{"compound": "monoclinic HfSe₂Br₂", "space_group": "C2/m, No. 12", "method": "HSE06+D3", "calculated smallest direct gap [eV]": 2.163}
{"compound": "trigonal CdZn₂S₃", "space_group": "P31m, No. 157", "method": "HSEsol", "calculated smallest direct gap [eV]": 2.664}
{"compound": "YNbO4", "space_group": "P2/c", "system": "on the lattice of InNbO4", "method": "MS-B86bl", "calculated smallest direct gap [eV]": 3.929, "experiment": "unstrained YNbO4 (C2/c): optical gap = 4.4 eV (luminescence excitation spectrum)"}
{"compound": "rhombohedral AlN", "space_group": "R3m, No. 160", "system": "-1.6% [0001] uniaxial strain", "method": "TASK", "calculated smallest direct gap [eV]": 5.910, "experiment": "AlN (F-43m): smallest direct gap = 5.93 eV (film, spectroscopic ellipsometry)"}
{"compound": "c-BN", "system": "-1.5% [111] uniaxial strain", "method": "HSE06", "calculated smallest direct gap [eV]": 10.39, "experiment": "BN (hexagonal (layered), P63/mmc): smallest direct gap = 6.42 eV (film, 300 K, photocurrent excitation spectroscopy)"}
{"compound": "cubic BeSe₂", "space_group": "Pa3̄, No. 205", "method": "r2SCAN", "calculated smallest direct gap [eV]": 1.124}
{"compound": "Ag2UO4", "space_group": "I4/mmm", "method": "r2SCAN-L", "calculated smallest direct gap [eV]": 1.618}
{"compound": "orthorhombic Ba₂SrO₃", "space_group": "Immm, No. 71", "system": "-1.5% [010] uniaxial strain", "method": "DD-r2SCANH", "calculated smallest direct gap [eV]": 4.472}
{"compound": "rhombohedral Zn₂AlGa₃O₈", "space_group": "R3̄m, No. 166", "method": "GW (G₀W₀@r2SCAN)", "calculated smallest direct gap [eV]": 5.398}
{"compound": "tetragonal ordered PbSe₀.₅Te₀.₅", "space_group": "I4̄2d, No. 122", "method": "PBEsol", "calculated smallest direct gap [eV]": 0.457, "experiment": "PbSe0.5Te0.5 (alloy, Fm-3m): band gap = 0.3 eV (300 K, optical gap)"}
{"compound": "ZnHfN2", "space_group": "P3m1", "system": "+1.5% uniaxial strain along [0001]", "method": "evGW0@r2SCAN", "calculated smallest direct gap [eV]": 3.543}
{"compound": "monoclinic ordered Mg₀.₆Zn₀.₄O", "space_group": "C2/m, No. 12", "method": "r2SCAN+D4", "calculated smallest direct gap [eV]": 3.659}
{"compound": "2H-ZnSe", "system": "+1% isotropic strain within the (112̄0) plane", "method": "HSE06", "calculated smallest direct gap [eV]": 2.343, "experiment": "unstrained ZnSe (wurtzite, P63mc): band gap = 2.83 eV (300 K, direct)"}
{"compound": "hexagonal BaMgPH", "space_group": "P6₃mc, No. 186", "system": "-3% (0001) biaxial strain, out-of-plane dimension fixed", "method": "HSE06", "calculated smallest direct gap [eV]": 2.245, "energy relative to the unstrained cell [meV/atom]": 16.72, "mean in-plane stress, positive in tension [GPa]": -4.155}
{"compound": "trigonal Cd₅HgTe₆", "space_group": "P31m, No. 157", "method": "r2SCAN", "calculated smallest direct gap [eV]": 0.888}
{"compound": "NaRhS2", "space_group": "P-3m1", "method": "AM05", "calculated smallest direct gap [eV]": 0.973}
{"compound": "rhombohedral ordered BaS₀.₅Se₀.₅", "space_group": "R3̄m, No. 166", "method": "MS0", "calculated smallest direct gap [eV]": 2.788}
{"compound": "elpasolite Cs2KScCl6", "space_group": "Fm-3m", "method": "r2SCAN", "calculated smallest direct gap [eV]": 4.580}
{"compound": "cubic Ti₆In₂O", "space_group": "Fm3̄m, No. 225", "method": "HSE06", "calculated smallest direct gap [eV]": 0.479}
{"compound": "rhombohedral BaSiF₆", "space_group": "R3̄m, No. 166", "method": "HSE06", "calculated smallest direct gap [eV]": 10.04}
{"compound": "tetragonal RbPbI₃", "space_group": "I4/mcm, No. 140", "method": "r2SCAN+rVV10", "calculated smallest direct gap [eV]": 1.875}
{"compound": "rhombohedral ZnGeTe₂", "space_group": "R3m, No. 160", "method": "HSE06", "calculated smallest direct gap [eV]": 1.773}
{"compound": "BeIn2SnAs2P2", "space_group": "C2", "system": "at 3 GPa", "method": "HSE06", "calculated smallest direct gap [eV]": 1.432}
{"compound": "tetragonal MgSnN₂", "space_group": "I4̄2d, No. 122", "method": "DSH", "calculated smallest direct gap [eV]": 2.453, "experiment": "MgSnN2 (alloy, Fm-3m): band gap = 2.3 eV"}